C8H13NO2 (P21): calculated and measured properties

Volume: calculated: r2SCAN+rVV10 8.23 Å³/atom | measured: 8.90 Å³/atom (193 K, diffraction)